According to DD-PBE0 on r2SCAN+rVV10 geometries, a perovskite SrTiO₃/BaZrO₃ (001) superlattice (2/2 periodicity in cation planes, stress-free cell of Pc symmetry) (remark: not checked against measurements) has a calculated band gap of 4.59 eV. At the transition-state theory on HSE06-D3(BJ)//r2SCAN+rVV10 level, the etch step (*Ge)3GeH + H2O(g) + NH3(g) → (*Ge)3Ge(OH) + H2(g) + NH3(g) (H2O replacing H, with NH3 as the proton's relay) on Ge(111), with one H on each top Ge atom (1.25 nm² cell) (remark: r2SCAN+rVV10 missed its lab check on barriers) shows a log10 of the rate constant of crossing the barrier in s⁻¹ (from the adsorbed state, 25 °C) of -12.4, a log10 of the rate constant of crossing the barrier in s⁻¹ (from the adsorbed state, 250 °C) of -2.7 and a log10 of the rate constant of crossing the barrier in s⁻¹ (from the adsorbed state, 600 °C) of 2.5. At the LAK on r2SCAN geometries level, an O atom (bonded to 2 In, 1 Ga and 1 Zn; 2.64 Å from the defect) at interstitial H (charge +1; as a hydroxyl; nearest metals In at 2.4 Å, In at 2.6 Å, Ga at 2.6 Å, Ga at 2.6 Å and Zn at 2.7 Å) in amorphous indium gallium zinc oxide with an atomic ratio of In:Ga:Zn = 3:2:1 (remark: such values missed their lab check; a learned potential made the glass) shows a quadrupole coupling C_Q of ¹⁷O of -2.91 MHz. At the HSE level, N on O's site next to a vacancy of Al in α-Al2O3 [R-3c] (charge -3, spin 1/2, about C1 symmetry, nucleus: Al with 5 O at 1.85 to 2.00 Å and 1 N at 1.89 Å, 1.89 Å from the atom with the most spin) shows a quadrupole coupling eQVzz/h of ²⁷Al of -6.09 MHz, a field-gradient asymmetry η of 0.48, a net spin on the atom (in its Voronoi cell) of -0.001 electrons, a net s spin on the atom (in its PAW sphere) of -0.003 electrons, a net p spin on the atom (in its PAW sphere) of -0.005 electrons and a net d spin on the atom (in its PAW sphere) of 0.001 electrons. According to r²SCAN, Au₂Nb₃ [I4/mmm, tetragonal] has a lattice constant a of 3.402 Å and a lattice constant c of 15.285 Å. In the lab, Au2Nb3 (I4/mmm) shows a = 3.38, c = 15.18 Å (diffraction). At the r2SCAN+rVV10 level, the band of the Si-H stretch of SiH bonded to three C (3 modes per cell) at the reacting site after the step Si-H* + SiMe3(NMe2) → Si-SiMe3* + HNMe2 on 4H-SiC(0001) slab with one H adsorbed on every first-layer Si atom (1.0 nm² surface cell) (remark: not checked against measurements; the product may have lower forms) shows an infrared intensity (per cell, field normal to the surface) of 15 km/mol. According to r²SCAN, interstitial H (charge 0; as H on metal; nearest metals Zn at 1.7 Å, Ga at 2.5 Å, Ga at 2.8 Å, Ga at 2.9 Å and In at 2.9 Å) in amorphous In-Ga-Zn oxide (In:Ga:Zn = 1:2:1) (remark: not checked against measurements; a learned potential made the glass; this form is never the stable one in HSE06) has a standard deviation of the whole ESR pattern from In, Ga and H hyperfine splittings of 18.3 mT, a standard deviation of the whole ESR pattern from In, Ga and H hyperfine splittings (without the nucleus that adds most) of 3.5 mT and a participation ratio of the spin (as a share of a cell of about 170 atoms) of 0.034. According to RPBE ΔSCF on r2SCAN+rVV10 geometries, an N atom (bonded to 2 C and Ti; one of 2 alike) of intact adsorbed Ti(NMe2)4 on O(2×2)/Ru(0001) surface with hcp-site O at 1/4 ML coverage (adsorbate coverage of 0.99 per nm²) (remark: its lab check passed, but had no case like this) has a core-level N 1s binding energy (from the Fermi level, calibrated to one measured line) of 398.10 eV. According to HSE06 on r2SCAN+rVV10 geometries, Al-doped tetragonal (P42/nmc) ZrO₂ with Al on 6.25% of cation sites and compensating vacancies on 1.56% of O sites (+3% biaxial strain relative to the polar phase's (111) plane, lowest-energy orientation for this phase, one Zr₃₀Al₂O₆₃ SQS cell) (remark: not checked against measurements; the tetragonal cell is distorted, and is tetragonal only on average) has a calculated band gap (counting any defect levels) of 5.46 eV. According to optB88-vdW//rev-vdW-DF2, BF on Mo(111) (remark: the same calculation in rev-vdW-DF2 missed its lab check) has a formation energy (against BH3(g), HF(g) and H2(g)) of -2.45 eV. According to detailed balance with unit sticking on r2SCAN+rVV10//rev-vdW-DF2, CH₃Cl(ads) on the mixed Si–Ti termination of C54-TiSi₂(131) (unit cell edges a < b < c) (remark: the same calculation in rev-vdW-DF2 missed its lab check on binding energies) has a log10 of the desorption rate constant in s⁻¹ (200 °C) of 5.2, a log10 of the desorption rate constant in s⁻¹ (300 °C) of 6.8 and a log10 of the desorption rate constant in s⁻¹ (400 °C) of 8.0. At the HSE level, germanium at the cadmium position (Ge_Cd) in cubic cadmium sulfide [F4̄3m, cubic] shows a distance from the Ge atom to its nearest neighbour, S (charge +2) of 2.27 Å and a displacement of the Ge atom from the lattice site (charge +2) of 0.01 Å. According to transition-state theory on r2SCAN+rVV10 (no better than guessing on published processes), the initial uptake of bis(ethylcyclopentadienyl)ruthenium after the inhibitor diethyl sulfide (100 Pa; a layer with a one-molecule gap in each cell wherever it stays) on adsorbate-free Ru(0001) against model SiOCH (methylated a-SiO₂, 2.8 Si-bound CH₃ and 1.4 OH per square nanometre) (p_precursor = 10 Pa) (remark: this method missed its lab check on sticking probabilities; first steps on ideal surfaces, not a film's selectivity; one patch of a glass that a learned potential made; the slab may have a lower form; this approach missed its lab check on selectivity; uptake on Ru(0001) is rough; uptake on SiOCH may be too high) has a log10 of the uptake rate on Ru(0001) over that on SiOCH (250 °C) of 18.5 and a log10 of the uptake rate on Ru(0001) over that on SiOCH (350 °C) of 15.1. According to r2SCAN+rVV10//PBE0-D3(BJ), the gas-phase reaction BH2OC(CH3)(CHC(CH3)(O)) → BHOC(CH3)(CHC(CH3)(O)) + H (remark: not checked against measurements) has a reaction enthalpy at 298 K of 233.9 kJ/mol. At the rev-vdW-DF2//r2SCAN+rVV10 level, the reaction Zn* + 2 F* + 2 THF(g) → Zn vacancy + ZnF2(THF)2(g) at a top Zn atom (originally bonded to 4 F and 1 O) on F-terminated wurtzite ZnO(101̄0) with 11.9 F/nm² (1.34 nm² supercell) (remark: not checked against measurements; the surface is metastable, as it has a lower form) shows an overall reaction energy per atom removed of 0.83 eV. According to r²SCAN, a-In-Ga-O (In:Ga = 1:1) containing an O_i defect (at a site where it rests at charge 0 as a peroxide ion, with O bonded to Ga at 1.93 Å, Ga at 1.94 Å, and O bonded to Ga at 1.98 Å, In at 2.15 Å, Fermi level at the conduction band minimum, against ½O2) (remark: a learned potential made the glass; not checked against measurements, and a related check on crystals missed; a single hole may be bound too weakly; one site in one model; includes a lasting rearrangement of the glass) has a formation energy (charge -1) of -0.30 eV.